First-principles data

Formula, Symmetry, System, Method, V/N [Å³ per atom], experiment
YAlO3, Pnma, -, DFT-PBEsol, 10.1, YAlO3 (P63/mmc): volume 12.34 Å³/atom (diffraction)
cubic potassium silver aluminum chloride (K2AgAlCl6), "Fm-3m, cubic", +0.8% (001) biaxial strain, DFT-PBE, 26.3, -
MgZnCl4, I41/amd, -, DFT-PBE, 21.1, -
tetragonal TiHfC2O8, "I-4m2, tetragonal", at 1.5 GPa, SevenNet-0 (machine-learned potential), 9.1, -
Mo4S5Se3, Pm, -0.8% biaxial strain in the (001) plane, PBE+D3(BJ), 18.0, -
hexagonal Pd2Si, -, at 2.5 GPa, DFT-PBE, 14.3, Pd2Si (P-62m) at ambient pressure: volume 13.94 Å³/atom (diffraction)
cubic cesium sodium indium chloride (Cs2NaInCl6), "Fm-3m, cubic", -, DFT-PBEsol, 28.9, -
orthorhombic B4N3As, "Pmm2, orthorhombic", -, SCAN, 7.6, -